Crystal; Space group; System; lab value; Functional; Result
monoclinic AgRuVO6; C2/c; 99Ru Mössbauer parameters; -; r2SCAN meta-GGA; "Ru isomer shift δ (vs. Ru metal) 0.09 mm/s; Ru Mössbauer quadrupole coupling constant e²qQ 0.07 mm/s; EFG V_zz (Ru) 0.91 ×10²¹ V/m²; electric field gradient asymmetry η at the ruthenium nucleus 0.80"
orthorhombic TiPt2Au; Pmmn; -; -; r2SCAN meta-GGA; resistivity × MFP, worst axis 29.0 ×10⁻¹⁶ Ω m²
rhombohedral Ca2Ir3Ga; R-3m; -; -; r2SCAN meta-GGA; "EFG V_zz (Ca) -0.75 ×10²¹ V/m²; electric field gradient asymmetry η at the calcium nucleus 0.00; magnitude of C_Q(Ca) 0.743 MHz; max. NQR freq. (Ca) 0.159 MHz; EFG V_zz (Ga) -8.25 ×10²¹ V/m²; electric field gradient asymmetry η at the gallium nucleus 0.00"
orthorhombic YbAgGa2; Pnma; -; -; r2SCAN meta-GGA; "occupation n_4s per Ga atom 1.0; Ga 4s-band center vs. E_F (occupied states) -6.61 eV; occupation n_4p per Ga atom 2.2; Ga 4p-band center vs. E_F (occupied states) -2.95 eV"
orthorhombic LaRu2Al10; Cmcm; -; -; r2SCAN meta-GGA; bulk modulus 119 GPa
orthorhombic La2Cu3Sn6; Cmcm; -; -; r2SCAN meta-GGA; "first-neighbor distance r(Cu–Sn) 2.60 Å; first-neighbor distance r(La–Cu) 3.25 Å; first-neighbor distance r(La–Sn) 3.32 Å"
tetragonal Sc2IrPt; P4/mmm; -; -; r2SCAN meta-GGA; mean atomic volume 17 Å^3/atom
triclinic HoPSe4; P-1; -; -; r2SCAN+rVV10 shifted to the HSE06 gap; "refractive index extrapolated to infinite wavelength 2.54; optical dielectric constant 6.47; 589 nm refractive index 2.77; static electronic birefringence 0.214; birefringence at a wavelength of 589 nm 0.270; E_onset (direct absorption, α = 1/μm) 2.40 eV"
Li2O; P42/mnm; -; Li2O (Fm-3m): band gap 8.0 eV; HSE06 hybrid DFT; calculated band gap E_g 5.2 eV
tetragonal Ca2Co; I4/mmm; -; -; r2SCAN meta-GGA; net magnetic moment μ 0.0 μB/atom
hexagonal Ca2NAt; P63/mmc; -; -; r2SCAN + spin-orbit coupling; "spin splitting of the valence band 0.00 meV; coefficient α of the SOC-induced valence-band spin splitting 0.00 eV Å; conduction band spin-splitting energy 0.00 meV; spin-splitting coefficient α_CB 0.00 eV Å"
tetragonal HfTaMo2; P4/mmm; -; -; r2SCAN meta-GGA; "occupation n_5d per Hf atom 3.0; Hf 5d-band center vs. E_F (occupied states) -1.68 eV; occupation n_5d per Ta atom 3.9; Ta 5d-band center vs. E_F (occupied states) -2.01 eV; occupation n_4d per Mo atom 5.3; Mo 4d-band center vs. E_F (occupied states) -1.74 eV"